DFT results

Compound  Symmetry  Case  measured  Method  Remark  Result
cinnabar CdTe  #152  Bi on the Te site, 1 out of 12  -  r2SCAN meta-GGA  -  substitutional energy 1.8 eV
ZrIr<sub>4</sub>Sn<sub>6</sub>  #121  (001) surface plane, thickness t = 14.4 Å  -  SOGGA  -  workfunction 4.6 eV
Ru<sub>2</sub>RhCo<sub>3</sub>  #156  (11-20) surface plane, thickness t = 6.6 Å  -  r2SCAN meta-GGA  doubtful  workfunction 4.4 eV
ordered Mg<sub>2.5</sub>Zn<sub>0.5</sub>Ga<sub>2</sub>  #123  (110) surface plane, thickness t = 9.3 Å  -  DFT-LDA  doubtful: it includes the strain energy of another functional's geometry  surface energy σ 0.8 J/m2
Hf<sub>3</sub>Zn<sub>3</sub>N  #227  Ag on the Zn site (6-fold site), 1 out of 12  -  DFT (PBEsol)  -  substitutional energy 0.3 eV
In<sub>4</sub>N<sub>2</sub>AsSb  #25  S on the As site, 1 out of 4  -  r2SCAN meta-GGA  -  a 3.827 Å; unit-cell edge length b 8.051 Å; length of lattice vector c 5.837 Å; average distance from the dopant site to its 4 nearest neighbors 2.598 Å; change in cell volume per atom -0.324 %
Y<sub>4</sub>CBi<sub>2</sub>  #69  -  -  HSEsol+SOC  -  N(E) within ~0.4 eV of E<sub>F</sub> 0.621 states/eV per atom
BaMoW<sub>2</sub>Se<sub>3</sub>  #11  -  -  DFT (PBEsol)  -  N(E) within ~0.4 eV of E<sub>F</sub> 0.413 states/eV per atom; BaMo<sub>3</sub>Se<sub>3</sub>–BaW<sub>3</sub>Se<sub>3</sub> mixing energy (P63/m endmembers as reference) -1.707 meV atom⁻¹
InAl<sub>4</sub>GaTe<sub>3</sub>Se<sub>3</sub>  #8  -  -  r2SCAN+D3(BJ)  -  ΔE<sub>f</sub> -0.6 eV/atom
La3Pt4Ge4  Immm  neutral La vacancy (12-fold site), 33-atom cell  -  r2SCAN meta-GGA  -  mean outward relaxation of the nearest neighbours around the defect 0.004 Å; maximum host-atom displacement Δr<sub>max</sub> 0.044 Å
YSc<sub>3</sub>Ni<sub>4</sub>  #166  -  -  DFT (PBEsol)  -  V/N 16 Å^3/atom
La<sub>4</sub>AlSn<sub>3</sub>  #25  -  -  HSE06 hybrid DFT  -  N(E) within ~0.4 eV of E<sub>F</sub> 0.668 states/eV per atom
Sr<sub>2</sub>CuGaO<sub>3</sub>S  #129  (100) surface plane, thickness t = 5.8 Å  bulk Sr2CuGaO3S (P4/nmm): band gap = 2.43 eV (powder, diffuse reflectance)  HSE12  -  computed min. direct gap 1.070 eV
ScPt<sub>2</sub>Ag  #139  neutral Sc vacancy defect, 32-site supercell, all Δμ = 0 relative to the elemental phases  -  r2SCAN+rVV10  -  formation energy E<sub>f</sub> 4.7 eV
β1-potassium hexafluorouranate(IV)  -  -  volume = 15.49 Å³/atom (diffraction)  DFT (PBEsol)  -  V/N 15 Å^3/atom
Au<sub>2</sub>CuSn<sub>4</sub>  #12  neutral antisite Cu on the Sn sublattice (5-fold site), supercell of 28 atoms  -  DFT (PBEsol)  -  N(E) within ~0.4 eV of E<sub>F</sub> 0.388 states/eV per atom